Computed values

HSE06+D3 gives TmIn3 in Pm-3m a cell volume per atom of 22.7 A^3/atom. In experiments on it, the volume is 23.72 Å³/atom (diffraction).

LAK gives hcp Hf in P63/mmc a cell volume per atom of 23.4 A^3/atom. Measurements on Hf (P63/mmc) find a volume of 22.38 Å³/atom (diffraction).

r2SCAN+D4 gives Ba1 Ga2 Ge2 O8 in P21/c a cell volume per atom of 15.6 A^3/atom. When it is measured, the volume is 15.61 Å³/atom (diffraction).

LAK gives wolframite-type MgWO4 in P2/c a cell volume per atom of 11.0 A^3/atom. In experiments on it, the volume is 11.00 Å³/atom (diffraction).

revPBE+D3 predicts that tetragonal silver gallium sulfide has a cell volume per atom of 21.0 A^3/atom. In the lab, AgGaS2 (I-42d) shows a volume of 21.30 Å³/atom (diffraction).

RPBE gives strontium niobium oxide (Sr5Nb4O15) in P-3c1 a cell volume per atom of 14.1 A^3/atom. In experiments on it, the volume is 13.30 Å³/atom (293 K, diffraction).

PBE gives orthoferrite SmFeO3 a cell volume per atom of 11.9 A^3/atom. When SmFeO3 (Pnma) is measured, the volume is 11.63 Å³/atom (diffraction).

r2SCAN+D4 predicts that sulvanite Cu3NbS4 in P-43m has a cell volume per atom of 20.2 A^3/atom. Measurements on Cu3NbS4 (P-43m) find a volume of 20.80 Å³/atom (294 K, diffraction).

optB86b-vdW predicts that intermetallic HoPt2 in Fd-3m has a cell volume per atom of 18.4 A^3/atom. Experimentally, it has a volume of 18.23 Å³/atom (diffraction).

rev-vdW-DF2 gives DyVO4 in I41/amd a cell volume per atom of 13.4 A^3/atom. When it is measured, the volume is 13.34 Å³/atom (diffraction).

HSE06 predicts that rhodium germanide in Pnma has a cell volume per atom of 14.8 A^3/atom. Experiment gives it a volume of 15.01 Å³/atom (diffraction).

PBE gives KInSe2 in C2/c a cell volume per atom of 33.4 A^3/atom. When KInSe2 (C2/c) is measured, the volume is 31.17 Å³/atom (diffraction).

r²SCAN predicts that diamond-cubic Ge in Fd-3m has a cell volume per atom of 22.8 A^3/atom. When it is measured, the volume is 22.64 Å³/atom (298 K, diffraction).

r²SCAN gives matlockite-type lead fluorobromide a cell volume per atom of 22.5 A^3/atom. Experimentally, PbBrF (P4/nmm) has a volume of 22.10 Å³/atom (diffraction).

PBE0 predicts that θ-iron carbide has a cell volume per atom of 10.1 A^3/atom. Measurements on it find a volume of 9.66 Å³/atom (40 K, diffraction).

rev-vdW-DF2 gives barium zinc oxysulfide in Cmcm a cell volume per atom of 19.4 A^3/atom. Measurements on BaZnOS (Cmcm) find a volume of 19.47 Å³/atom (240 K, diffraction).